Calculated properties

cubic lithium sulphide by TPSS (remark: doubtful: it includes the strain energy of another functional's geometry) → ΔH_f -1.4 eV per atom; vs lab value: formation enthalpy -446.9 kJ/mol (cubic, 298 K)
AlGaN2 [P3m1] by PET-MAD-S 1.6 (machine-learned potential) → ΔH_f -1.2 eV per atom
VTi5C6 [C2/m] by PET-OMat-S (machine-learned potential) → ΔH_f -0.8 eV per atom
ilmenite sodium bismuthate(V) by r2SCAN meta-GGA → ΔH_f -1.3 eV per atom
ordered Ti0.5Zr0.5Ge0.5Si1.5 [C222] by r²SCAN+D3(BJ)-ATM → ΔH_f -0.5 eV per atom
2H-cadmium(II) iodide by LAK (remark: doubtful: it includes the strain energy of another functional's geometry) → ΔH_f -0.9 eV per atom; vs lab value: formation enthalpy -203 kJ/mol (CdI2 type)
ordered Sn0.5Ge0.5Se2 [P2/m], free-standing 2D crystal, 1-layer by PBE+D3(BJ) → ΔH_f -0.1 eV per atom
ordered Sc0.25In0.5Al0.25N [Cm] by DFT (PBE) (remark: doubtful: it includes the strain energy of another functional's geometry) → ΔH_f -0.7 eV per atom
cubic rubidium hexaiodostannate by DFT (PBEsol) → ΔH_f -1.1 eV per atom
zinc tin nitride [R3m] by PET-OMat-S (machine-learned potential) → ΔH_f 0.1 eV per atom
ordered Ta0.5Nb0.5Cr2 [P6_3mc] by MACE-MPA-0 (machine-learned potential) → ΔH_f -0.1 eV per atom
ordered Na0.5Li0.5Ta0.5Nb0.5S3 [R3] by DFT-LDA (remark: doubtful: it includes the strain energy of another functional's geometry) → ΔH_f -1.1 eV per atom
Hf3Rh3SiGe2 [P-6] by vdW-DF-cx (remark: doubtful: it includes the strain energy of another functional's geometry) → ΔH_f -0.9 eV per atom
Al3Cu2 [R-3m] by SevenNet-0 (machine-learned potential) → ΔH_f -0.1 eV per atom
ordered BiSbSe1.5Te0.5S [Cm] by PBE+D3(BJ) → ΔH_f -0.3 eV per atom
Cd2Bi2O4BrCl [Pm] by MACE-MPA-0+D3(BJ) (machine-learned potential) → ΔH_f -1.4 eV per atom
Sr2H3NO6 [P-62m] by PBE+D3(BJ) → ΔH_f -1.7 eV per atom
Bi3SbSeTe5 [Cm] by PBE+D3(BJ) → ΔH_f -0.2 eV per atom
ordered Sc0.5Al0.5B5N6 [Imm2] by PBE+D3(BJ) → ΔH_f -1.0 eV per atom
PdAsP [Cc] by WC (remark: doubtful: it includes the strain energy of another functional's geometry) → ΔH_f -0.4 eV per atom
Ni2SbPS6 [P31m], free-standing 2D crystal, 1-layer by rev-vdW-DF2 → ΔH_f -0.2 eV per atom
CuSnO2 [P4mm] by DFT (PBE) (remark: doubtful: it includes the strain energy of another functional's geometry) → ΔH_f -0.8 eV per atom
GaCuSSe [Cc] by PET-OMAD-S (machine-learned potential) → ΔH_f -0.5 eV per atom
Al4GaInAs4Sb2 [Cm] by DFT (PBEsol) → ΔH_f -0.3 eV per atom
ordered Sn0.25Si0.75 [P3m1] by r2SCAN meta-GGA → ΔH_f 0.2 eV per atom
ordered In0.8Ga0.2Sb0.2As0.8 [Imm2] by rSCAN (remark: doubtful: it includes the strain energy of another functional's geometry) → ΔH_f -0.4 eV per atom
MoSi4C5 [R3m] by DFT (PBE) (remark: doubtful: it includes the strain energy of another functional's geometry) → ΔH_f -0.1 eV per atom
W2MoS5Se [Cm] by LAK (remark: doubtful: it includes the strain energy of another functional's geometry) → ΔH_f -0.8 eV per atom
rhodium germanide [Pnma] by PET-OMat-S (machine-learned potential) → ΔH_f -0.5 eV per atom; vs lab value: formation enthalpy -110 kJ/mol (by direct synthesis calorimetry)
4Hc-tantalum diselenide, free-standing 2D crystal, 1-layer by rev-vdW-DF2 (remark: doubtful: it includes the strain energy of another functional's geometry) → ΔH_f -0.7 eV per atom
Nb3B2 [P4/mbm] by SCAN (remark: doubtful: it includes the strain energy of another functional's geometry) → ΔH_f -0.7 eV per atom
Al2Co3Ti [Pmma] by DFT (PBE) → ΔH_f -0.6 eV per atom